With DFT (r2SCAN), we obtain for Au2Pt in Immm a cell volume per atom of 17 A^3/atom.
Calculations on YMoB<sub>4</sub> in P6/mmm with DFT-PBEsol yield a lowest zone-center optical phonon frequency (negative if imaginary) of 178.0 1/cm.
With DFT (r2SCAN), we obtain for Li<sub>2</sub>GeF<sub>6</sub> in P-31m a theoretical lowest direct bandgap of 7.411 eV.
With PBEsol on HSE06 bands with spin–orbit coupling, we obtain for CsBeP in P-6m2 an electron mobility averaged over all directions at 300 K of 114.7 cm²/(V s), an ab-plane electron mobility μ<sub>e</sub> at T = 300 K of 127.5 cm²/(V s), a c-axis electron mobility μ<sub>n</sub> (300 K) of 89.23 cm²/(V s), an isotropically averaged hole mobility (T = 300 K) of 24.66 cm²/(V s), a hole mobility in the ab plane at 300 K of 36.39 cm²/(V s) and a hole mobility μ<sub>h</sub> along [001] at 300 K of 1.191 cm²/(V s).
Calculations on LiTlS in P3m1 with MACE-MPA-0 (machine-learned potential) (remark: without LO-TO splitting) yield a highest optical phonon frequency at Γ of 355 1/cm.
Calculations on Nb<sub>6</sub>Mo<sub>4</sub>CoRu in I4/mmm with PET-OMat-S (machine-learned potential) yield a formation energy per atom of -0.1 eV per atom.
Calculations on Hf<sub>3</sub>MoZr<sub>2</sub>C<sub>2</sub>N<sub>4</sub> in Amm2 with DFT (r2SCAN) yield a crystallographic density D<sub>x</sub> of 10.41 g/cm³, an average nearest-neighbor distance of 2.235 Å, a lattice parameter a of 4.560 Å, a b lattice parameter of 4.558 Å, a cell length c of 13.72 Å and a mean interatomic distance between hafnium and its 6 nearest neighbouring atoms of 2.269 Å.
With hybrid DFT (HSE06), we obtain for sodalite-type Ca<sub>4</sub>Al<sub>6</sub>O<sub>13</sub> a formation energy per atom of -3.1 eV per atom.
With DFT (LDA), we obtain for Al<sub>3</sub>Ga<sub>2</sub>Sb<sub>2</sub>As<sub>3</sub> in Cm (+1% biaxial strain parallel to (001), zero out-of-plane strain) a theoretical lowest direct bandgap of 0.695 eV.
Calculations on TiVSi<sub>2</sub> in P2/m with TM yield a cell volume per atom of 13 A^3/atom.
Calculations on AgPd<sub>5</sub>Al<sub>4</sub> in P4/mmm with r2SCAN+rVV10 yield an electronic DOS in a window of about ±0.2 eV centered on the Fermi energy of 0.307 states/eV per atom.
Calculations on InAl<sub>3</sub>P<sub>2</sub>Sb<sub>2</sub> in P-4m2 with DFT (LDA) yield an electron effective mass of 0.30 m0.
With DFT (r2SCAN), we obtain for In<sub>3</sub>B<sub>3</sub>As<sub>4</sub>Sb<sub>2</sub> in P3m1 a formation energy per atom of 0.2 eV per atom.
Calculations on MgLaMn2Al in F222 with DFT-PBEsol yield a magnetization M of 0.4 μB/atom.
With MACE-MPA-0 (machine-learned potential), we obtain for Ca<sub>2</sub>AlGaTa<sub>2</sub>O<sub>10</sub> in C2 a highest zone-center phonon frequency of the computed cell of 890.7 1/cm.
Calculations on SrSc2HfO6 in P-3m1 with DFT (r2SCAN) yield a C<sub>13</sub> of 120.5 GPa, a C<sub>33</sub> of 267.2 GPa, a C<sub>44</sub> of 50.58 GPa, a Poisson's ratio (Hill) of 0.346, a polycrystalline longitudinal elastic wave velocity v<sub>l</sub> of 6.373 km s⁻¹ and a transverse sound velocity v<sub>t</sub> of the polycrystalline aggregate of 3.090 km s⁻¹.
Calculations on Sr<sub>3</sub>Ga<sub>2</sub>O<sub>6</sub> in I4/mmm with DFT-PBEsol yield a low-frequency dielectric constant of 17.
Experimentally, PtAl2 (Fm-3m) has a formation enthalpy of -252 kJ/mol (quoted from the de Boer and Pretorius compilations). With DFT (LDA), we obtain for CaF2-type PtAl<sub>2</sub> a formation energy per atom of -0.9 eV per atom.
When unstrained LaBN2 (P-1) is measured, the volume is 12.64 Å³/atom (diffraction). With DFT (r2SCAN), we obtain for LaBN<sub>2</sub> in R-3m ((10-10)-plane biaxial strain: -2.25%) a cell volume per atom of 16 A^3/atom.
With hybrid DFT (HSE06), we obtain for Ge<sub>2</sub>Si in P-62m an electronic DOS in a window of about ±0.2 eV centered on the Fermi energy of 0.411 states/eV per atom.
In the lab, GaTe0.5Se0.5 (alloy, monoclinic, C2/m) shows a band gap of 1.8 eV (nanostructure, photoluminescence). With DFT (LDA), we obtain for Ga<sub>2</sub>TeSe in R3m ((0001)-plane biaxial strain: -1.5%) a theoretical lowest direct bandgap of 0.523 eV.
With LAK, we obtain for Mg<sub>2</sub>Sn<sub>2</sub>PAs<sub>3</sub> in C2 an electron effective mass of 0.13 m0.
Calculations on K3SeO4H in P-43m with DFT-PBEsol (remark: doubtful: two programs disagree under PBEsol) yield an electron effective mass of 2.64 m0.
With AK13, we obtain for TaIrSi in F-43m a relative permittivity ε<sub>r</sub> (electronic contribution, averaged over directions) of 16.57, a directionally averaged long-wavelength refractive index of 4.070 and a Δn (n<sub>e</sub> − n<sub>o</sub>) of 0.000.